[revPBE] Mo2C (Pbcn): atomic volume = 12.6 A^3/atom
[LAK] pyrite-type OsS2: atomic volume = 15.4 A^3/atom [experiment: volume = 14.79 Å³/atom (diffraction)]